| formula | space group | case | method | remark | result | measured |
|---|---|---|---|---|---|---|
| Hf2ZrS6 | No. 12 | -3% biaxial strain in the (001) plane | PET-OMat-S+D3(BJ) (machine-learned potential) | - | energy relative to the unstrained cell 13.82 meV/atom; mean in-plane stress, positive in tension -3.652 GPa | - |
| Mg2SnGeO6 | No. 146 | - | DFT-LDA | - | hole mass (harmonic mean over directions) 1.868 m_e | - |
| Mg10ZnPb | No. 189 | +1.5% biaxial strain in the (0001) plane | DFT (PBEsol) | - | strain normal to the (0001) plane -1.126 % | - |
| hcp indium | - | - | optB88-vdW | - | calculated band gap 0.00 eV | In (phase not stated): band gap 0 eV (a metal, no gap) |
| WMoTe2S2 | - | 2D sheet, +2.4% biaxial strain in its plane | optB88-vdW | - | calculated band gap 0.00 eV | - |
| MnCoS | P4/nmm | - | BLYP | doubtful: it includes the strain energy of another functional's geometry | energy relative to the F-43m order 55.59 meV/atom | - |
| cesium-I | - | +1.5% biaxial strain in the (111) plane | SevenNet-l3i5 (machine-learned potential) | doubtful: the result may have an error that comes from the set-up or the analysis | energy relative to the unstrained cell 0.000 meV/atom; mean in-plane stress, positive in tension 0.000 GPa | - |
| Al3GaO6 | No. 146 | - | PET-OMAD-S+D3(BJ) (machine-learned potential) | - | volume 8.7 Å³/atom | - |
| HfSiC2 | No. 6 | - | PET-OMat-S (machine-learned potential) | - | lowest optical phonon at the zone centre (negative if imaginary) 48.97 cm⁻¹ | - |
| tetragonal zirconia | - | +1.2% biaxial strain in the (001) plane | HSE06@PBE | - | calculated band gap 5.84 eV | unstrained ZrO2 (tetragonal, P42/nmc): band gap 5.8 eV |
| TaVN2 | No. 156 | - | DFT (PBE) | - | density of states within about 0.2 eV of the Fermi level 0.465 states/eV per atom | - |
| fluorite-type PtGa2 | No. 225 | - | r2SCAN meta-GGA | - | volume 17.4 Å³/atom | volume 17.21 Å³/atom (diffraction) |
| TeGeO4 | No. 65 | - | PBE+D3 | - | mean electron effective mass 0.86 m_e | - |
| MnFePdNi5 | No. 123 | - | DFT (PBE) | - | net magnetic moment 1.23 μB/atom | - |
| monoclinic tungsten trioxide | No. 14 | - | PET-OMat-S (machine-learned potential) | doubtful | volume 14.3 Å³/atom | volume 13.22 Å³/atom (diffraction) |
| CdHgTe2 | No. 115 | - | PBE+D3 | - | lowest optical phonon at the zone centre (negative if imaginary) 18.62 cm⁻¹ | - |